Simulation summary

Ga3InN4 (P3m1) / DFT (PBEsol) / computed smallest valence-to-conduction band gap at the same k-point: 0.676 eV; vs expt.: In0.25Ga0.75N (alloy, wurtzite, P63mc): band gap 2.71 eV (film, spectroscopic ellipsometry)
AlGa2InP4 (Pm) / HSE06@PBE / computed smallest valence-to-conduction band gap at the same k-point: 2.234 eV
O6Si2Sn (C2) / RPBE / computed smallest valence-to-conduction band gap at the same k-point: 3.194 eV
cubic BaTiO3 (Pm-3m) / PBE+U / computed smallest valence-to-conduction band gap at the same k-point: 2.274 eV; vs expt.: band gap 3.41 eV (thermal gap from high-temperature equilibrium conductivity (above 600 C), conductivity minimum vs PO2)